Compound	Space group	Case	experiment	Functional	Computed band-gap energy [eV]
wurtzite MgTe	P6_3mc	ε_[11-20] = -1.5%, uniaxial	unstrained MgTe (β, wurtzite, P63mc): band gap 3.49 eV (direct)	r2SCAN0	4.4
tetragonal K3SiH7	P4/mbm	-	-	PBEsol	2.9
monoclinic Mn3CoFe2	P2/m	under an applied pressure of 4 GPa	-	PBEsol+DMFT	0.0
orthorhombic ZnCdMgSe3	Imm2	-	-	HSE06	2.4
C15 Fe2Zr	Fd-3m	biaxially strained by -1.5% in the (001) plane, cell otherwise fixed	-	r²SCAN	0.0
rhombohedral RbCN	R3m	-	-	HSE12	7.1
rhombohedral MgIrSrBa	R3m	biaxially strained by +2.4% in the (0001) plane, cell otherwise fixed	-	PBEsol	0.0
MnFe15	Pm-3m	-	-	PBEsol+SOC	0.0
monoclinic NiRhSi3Ge	Pm	-	-	HSE06	0.0
trigonal Cu4AgS4	P-3m1	-	-	PBEsol	0.0
rhombohedral Al5In2As4Sb3	R3m	in the Ga2Al5As4Sb3 lattice	-	HSE06	0.5
trigonal BiLaO3	P-3m1	-	-	DD-r2SCANH	3.8
monoclinic Si	C2/m	biaxially strained by +1.2% in the (010) plane	unstrained Si (cubic, Fd-3m): band gap 1.11 eV	LDA	0.3
rhombohedral Zn6MgS6Se	R3m	biaxially strained by +2% in the (0001) plane	-	HSE06	2.8
tetragonal Rh2YGeP	I4mm	-	-	LDA	0.0
scheelite-type ReRbO4	-	biaxially strained by +1% in the (100) plane	-	PBEsol0	6.4
chalcopyrite CdSiAs2	-	-	band gap 1.6 eV	PBEsol	0.6
trigonal TiHf4Se5Te5	P3m1	ε_[1-100] = +1.5%, uniaxial	-	HSE06	0.0
triclinic MnSeSN3Cl2	P-1	-	-	HSE06	1.1
rhombohedral Sn7S5SeTe	R3m	-	-	PBEsol	0.0
orthorhombic PbSnGe4Si10	Amm2	-	-	evGW@r2SCAN	0.8
monoclinic HfCaK2Se4	P2/m	-	-	optPBE-vdW	0.9
Co4Ni3Cu	P2/m	+2% uniaxial strain along [010]	-	PBEsol	0.0
monoclinic CaBaGeS4	P2_1/m	ε_[100] = -3%, uniaxial	-	HSE06	3.6